[r2SCAN+rVV10] Bi2Te2S in No. 166 (remark: without LO-TO splitting): highest zone-center phonon frequency = 202 cm⁻¹
[MACE-MPA-0 (machine-learned potential)] Ga4InN5 in R-3m (remark: without LO-TO splitting): highest zone-center phonon frequency = 572 cm⁻¹
[PET-OMat-S (machine-learned potential)] Al6P5As in No. 156 (remark: without LO-TO splitting): highest zone-center phonon frequency = 464 cm⁻¹
[PET-OMat-S (machine-learned potential)] δ-ZrH2 in Fm-3m (remark: without LO-TO splitting): highest zone-center phonon frequency = 1211 cm⁻¹
[Stillinger-Weber (force field)] zincblende CdS in No. 216, +1.5% uniaxial deformation along [111] (remark: without LO-TO splitting): highest zone-center phonon frequency = 380 cm⁻¹ [observed: CdS (F-43m): highest zone-centre phonon 246 cm⁻¹ (film, 4.1 nm, 100 K, in situ resonant Raman)]
[PBEsol] SrCaPbTiO6 in I-4 (remark: without LO-TO splitting): highest zone-center phonon frequency = 738 cm⁻¹
[PBEsol] AlGaP2 in P3m1 (remark: without LO-TO splitting): highest zone-center phonon frequency = 436 cm⁻¹
[PET-MAD-S 1.6 (machine-learned potential)] Li2ZrWO6 in R3 (remark: without LO-TO splitting): highest zone-center phonon frequency = 889 cm⁻¹